{"compound": "NiAs-type AlAs", "space_group": "P63/mmc", "system": "+2% biaxial strain in the (0001) plane", "method": "DFT (r2SCAN)", "computed energy gap [eV]": 0.00, "experimental value": "unstrained AlAs (F-43m): band gap = 2.17 eV (298 K)"}
{"compound": "rutile NiF2", "space_group": "P42/mnm", "method": "PET-OMat-S (machine-learned potential)", "volume per atom [Å³/atom]": 11.5, "experimental value": "volume = 11.11 Å³/atom (diffraction)"}